Be1 Hg2 S4 Zn1 [No. 156] by HSE06 => calculated band gap 1.32 eV
Ba1 Mg1 O2 [No. 62] by r2SCAN+rVV10 => calculated band gap 3.77 eV
Ca2CuO3 [Immm], -1% uniaxial strain along [100] by HSE06 => calculated band gap 0.00 eV; vs lab value: unstrained Ca2CuO3 (Immm): band gap = 1.7 eV (electron spectroscopy)
BaSr3Mg2As4 [Cm] by HISS => calculated band gap 1.98 eV
Ga1 Gd3 O1 [No. 221], -1.2% uniaxial strain parallel to [001] by HSE12s (remark: not the ground state) => calculated band gap 0.00 eV
ordered Mg0.25Zn0.75O [No. 65], -3.6% uniaxial strain parallel to [100] by HSE06 => calculated band gap 3.15 eV; vs lab value: Mg0.25Zn0.75O (alloy, P63mc): band gap = 3.83 eV (film, optical absorption)
Cd1 O4 Sn3 [No. 25] by CAM-B3LYP => calculated band gap 2.40 eV
Al3 Rh1 Ru2 [No. 123] by M06-SX => calculated band gap 0.00 eV
CdHgS2 [Pmc21] by HSE06 => calculated band gap 1.28 eV
ZnV2O6 (zinc metavanadate) [No. 38], +1% equibiaxial strain in (001) by EV93 => calculated band gap 1.77 eV; vs lab value: unstrained ZnV2O6 (C2/m): band gap = 2.09 eV (powder, diffuse reflectance)
Al1 As1 Ga2 Sb2 [No. 44], using the Ga2AlPSb2 cell parameters by r²SCAN => calculated band gap 1.01 eV
ordered Mg0.25Cd0.75Te [No. 160] by DD-RSH-CAM => calculated band gap 2.16 eV
HfZrCuIn [I4/mmm], at 15 GPa by PBEsol => calculated band gap 0.00 eV
C1 Ge1 Si2 [No. 186], -0.75% equibiaxial strain in (0001) by HSE06 => calculated band gap 0.00 eV
Ge1 Pd3 [No. 140] by HSE06 => calculated band gap 0.00 eV
Ge1 Mg4 N8 Si3 [No. 1], +1.2% uniaxial strain parallel to [010] by PBEsol+D3(BJ) => calculated band gap 3.65 eV